Benchmark for AuCu3-type UPb3 (Pm-3m)

Band gap
- calculated, DFT-PBEsol: 0.00 eV
- calculated, PBEsol+SOC: 0.00 eV
- calculated, DFT-r2SCAN: 0.00 eV
- calculated, DFT (LDA): 0.00 eV
- calculated, DFT-HSE06: 0.00 eV
- calculated, mBEEF: 0.00 eV
- experiment: 0 eV (a metal, no gap)